Calculated properties

GeS2 [P42/nmc], -4.5% biaxial strain in the (001) plane, other dimensions held by MS2 → calculated min. direct gap 2.168 eV
BaSrTi2O6 [Pm] by DFT (PBEsol) → calculated min. direct gap 2.275 eV [measured: BaSrTi2O6 (alloy, Pm-3m): smallest direct gap 3.96 eV (film, optical transmittance)]
CaCl2 [R-3m] by HSE06@PBE → calculated min. direct gap 6.870 eV [measured: CaCl2 (Pnnm): band gap 10.5 eV (single crystal, XPS and quantum yield)]
α-Ge3N4 by r2SCAN meta-GGA → calculated min. direct gap 2.756 eV